r2SCAN0 predicts that Ag₂InGaSe₄ [#82] has a theoretical bandgap of 1.9 eV. In the lab, AgGa0.5In0.5Se2 (alloy, I-42d) shows a band gap of 1.4 eV (optical transmission edge).

hybrid DFT (HSE06) predicts that Zn₆P₃Br₂Cl [#157] has a theoretical bandgap of 0.6 eV.